According to MACE-MPA-0 (machine-learned potential), TbZn2Ga in Fm-3m has a bulk modulus K of 56 GPa.

At the WC level, a sheet of WSSe shows an average in-plane Young's modulus of the sheet of 130.1 N/m.

According to PET-OMat-S+D3(BJ) (machine-learned potential), Cd5S3SeTe in Imm2 has a cell volume per atom of 27.6 Å³/atom.

According to DFT-PBE, SrPbTi2O6 in P4/mmm (ε_biax = +2% in the (001) plane) (remark: doubtful) has a mh* (harmonic average over directions) of 1.704 m0.

According to DFT-PBEsol, delta-WN in P-6m2 (+1% uniaxial deformation along [1-100]) has a lowest optical phonon frequency at Γ (imaginary shown as negative) of 474.5 cm^-1.

According to r2SCAN+rVV10, ordered W0.375Mo0.625N in Cm has an electronic density of states near the Fermi level (within about 0.4 eV) of 0.341 states/eV per atom.

At the PET-MAD-S 1.6 (machine-learned potential) level, W2Ge3C5 in I-4m2 shows an E_form of 0.52 eV per atom.

As measured, C (R-3m) has a volume of 8.74 Å³/atom (diffraction). According to rev-vdW-DF2, 3R graphite (C) has a cell volume per atom of 8.8 Å³/atom.

At the SCAN level, Hf2ZrCN in R3m (-0.5% biaxial strain in the (0001) plane) shows an electronic density of states near the Fermi level (within about 0.2 eV) of 0.691 states/eV per atom, a strain energy per atom of 0.909 meV per atom and a mean in-plane stress σ∥ (positive = tensile) of -2.022 GPa.

According to PBE+D3(BJ), BiSbSe3 in R3m has a lowest optical phonon frequency at Γ (imaginary shown as negative) of 48.04 cm^-1.

Experiment gives unstrained GaP (F-43m) a volume of 20.24 Å³/atom (diffraction). According to DFT-PBE, zinc-blende GaP in F-43m (ε_biax = +1.6% in the (001) plane) has a cell volume per atom of 21.2 Å³/atom.

According to SevenNet-0 (machine-learned potential), Sr2OCl2 in Cmmm has a cell volume per atom of 24.5 Å³/atom.